DFT results

Formula & Symmetry & System & Method & Result & measured \\
\hline
orthorhombic carbon dioxide & #60 & - & vdW-DF3-opt2 & cell volume per atom 14.2 Å^3/atom & CO2 (Pa-3): volume = 14.82 Å³/atom (150 K, diffraction) \\
cubic strontium aluminum niobate & #225 & +0.75% biaxial strain in the (111) plane & DFT (r2SCAN) & energy difference ΔE with respect to the unstrained lattice 1.638 meV atom⁻¹; mean biaxial stress (tension positive) 2.931 GPa & - \\
rhombohedral lithium calcium lead chloride Li$_{2}$CaPbCl$_{6}$ & #146 & -1.5% uniaxial strain along [0001] & r2SCAN-L & conduction-band effective mass 1.19 m_e & - \\
monoclinic Mg$_{2}$Pb$_{5}$S$_{5}$Se$_{2}$ & #8 & - & SevenNet-l3i5 (machine-learned potential) & E$_{f}$ -0.75 eV per atom & - \\
CuInSn & R-3m & - & PET-OMat-S (machine-learned potential) & minimum optical phonon frequency ω$_{min}$ at the Γ point (imaginary modes negative) 51.32 cm⁻¹ & - \\
C2H6Cl5SeTa & Cmc21 & - & r2SCAN+D3(BJ) & unit-cell edge length a 8.037 angstrom; b-axis lattice constant 11.89 angstrom; unit-cell parameter c 10.79 angstrom; ρ 3.008 g/cc; nearest-neighbor distance averaged over all atoms 1.636 angstrom; distance from hydrogen to the closest atom in its first coordination shell 1.085 angstrom & - \\
monoclinic Ca$_{4}$N$_{4}$ClF & #5 & - & DFT (r2SCAN) & cell volume per atom 15.9 Å^3/atom & - \\
Fe3N2 & R-3c & - & MS-PBEl & cell volume per atom 8.6 Å^3/atom & - \\
trigonal BiTeF & #156 & - & r2SCAN+D3(BJ) & energy at which optical absorption first reaches 10 per micrometre 2.270 eV; reflectance at 589 nm 36.93 %; refractive index at 589 nm 4.079; Im(ñ) at 589 nm 0.270; refractive index at 193 nm 0.748; Im(ñ) at 193 nm 1.597 & - \\
monoclinic bismuth selenide iodide & #11 & -0.5% biaxial strain in the (100) plane & r2SCAN+D3(BJ) & unit-cell edge length a 6.853 angstrom; b-axis lattice constant 4.204 angstrom; unit-cell parameter c 7.489 angstrom; ρ 6.392 g/cc; nearest-neighbor distance averaged over all atoms 2.955 angstrom; distance from iodine to the closest atom in its first coordination shell 3.245 angstrom & unstrained BiSeI (Pnma): density = 7.16 g/cm³ (298 K, X-ray) \\
hexagonal niobium(IV) telluride & #187 & -3% uniaxial strain along [1-100] & r2SCAN+D3(BJ) & unit-cell edge length a 3.614 angstrom; unit-cell parameter c 27.34 angstrom; ρ 7.339 g/cc; nearest-neighbor distance averaged over all atoms 2.772 angstrom; distance from tellurium to the closest atom in its first coordination shell 2.766 angstrom; d$_{max}$ from Te to its first coordination shell 2.804 angstrom & unstrained NbTe2 (hexagonal): density = 7.6 g/cm³ (298 K) \\
tetragonal intermetallic Ta$_{2}$Co & #140 & +1% biaxial strain in the (110) plane & DFT (r2SCAN) & unit-cell edge length a 6.081 angstrom; unit-cell parameter c 5.017 angstrom; ρ 15.07 g/cc; nearest-neighbor distance averaged over all atoms 2.571 angstrom; distance from cobalt to the closest atom in its first coordination shell 2.509 angstrom; d$_{max}$ from Co to its first coordination shell 2.617 angstrom & unstrained Ta2Co (I4/mcm): a = 6.116, c = 4.969 Å (diffraction) \\